* pyrochlore Lu₂O₇Sn₂: DFT-r2SCAN static dielectric constant κ 21.6
* HfLuO₆Ta (P2₁/c): DFT-HSE06 static dielectric constant κ 19.6
* ordered Ba₀.₅Ca₀.₅H₂ (P4/nmm): DFT-r2SCAN static dielectric constant κ 9.5
* catangasite (Ca₃Ga₃O₁₄Si₂Ta): DFT-HSE06 static dielectric constant κ 26.6 [experiment: static permittivity 19.7 (in the basal plane, 4.2 K)]
* O₅Pb₂W (C2/m): DFT-r2SCAN static dielectric constant κ 18.0 [experiment: O5Pb2W (phase not stated): static permittivity 16.4 (ceramic, microwave frequency)]
* CrGaO₅Si (Pnma): r2SCAN, with HSE06's ε∞ static dielectric constant κ 8.0
* LaO₄Ta (P2/c): DFT-r2SCAN static dielectric constant κ 16.7 [experiment: LaO4Ta (monoclinic P21/c): static permittivity 21.2 (ceramic, 300 K, infrared reflectivity fit)]
* LaLu3Cr6O24 (C2): DFT-r2SCAN static dielectric constant κ 10.5
* As₁₃Ga₁₂Tl (R3): DFT-r2SCAN static dielectric constant κ 14.8
* MgO₆Sm₂Zr (P2₁/c): DFT-HSE06 static dielectric constant κ 21.5
* GeMg₃₁O₄₀Zn₈ (P4/m): DFT-r2SCAN static dielectric constant κ 18.7
* O₇Y₂Zr₂ (Ama2): DFT-HSE06 static dielectric constant κ 24.4
* ZnMo2O7 (P21): DFT-r2SCAN static dielectric constant κ 7.1
* ordered YGa₀.₅Al₀.₅O₃ (P2₁/c): DFT-r2SCAN static dielectric constant κ 17.5
* Ca₂FMgO₅Ta (Pc): DFT-r2SCAN static dielectric constant κ 14.7
* AlNdO₃ (Imma): DFT-r2SCAN static dielectric constant κ 22.2 [experiment: AlNdO3 (R-3c): static permittivity 22.5 (approximate)]
* Sr2ZrSnSi2O10 (P21/c): DFT-HSE06 static dielectric constant κ 15.1
* Ca₂ErO₆Ta (Pc): DFT-r2SCAN static dielectric constant κ 23.7 [experiment: Ca(Er0.5Ta0.5)O3 (alloy, perovskite, P21/c): static permittivity 26 (ceramic, microwave frequency)]
* CeHf₇O₁₆ (P1): DFT-r2SCAN static dielectric constant κ 24.5
* Li4Be3V3O12Cl (P-43n): r2SCAN+U static dielectric constant κ 6.4
* GaO₄Ta (C2/m): DFT-HSE06 static dielectric constant κ 13.0
* Bi₂O₁₂PbSi₃Sr₂ (P-1): DFT-r2SCAN static dielectric constant κ 16.7
* MgO₃Zr (R3c): DFT-HSE06 static dielectric constant κ 18.2
* AsBeNaO₄ (I-4): DFT-r2SCAN static dielectric constant κ 6.0
* pyrochlore Hf₂O₇Y₂ (Fd-3m): DFT-HSE06 static dielectric constant κ 38.4
* AlO₄Ta (C2/m): DFT-r2SCAN static dielectric constant κ 11.1
* HfO₄Th (C2/c): DFT-r2SCAN static dielectric constant κ 20.5
* GeHfO₆Sr₂ (I4/m): DFT-r2SCAN static dielectric constant κ 23.4
* B₂Hf₂O₇ (P2₁/m): DFT-HSE06 static dielectric constant κ 12.9
* BeSn2Si2O7 (P-421m): DFT-r2SCAN static dielectric constant κ 17.0
* MgO₅Zr₂ (Cmcm): DFT-HSE06 static dielectric constant κ 12.9
* HfO₈Ta₂Zn (P2): DFT-HSE06 static dielectric constant κ 24.1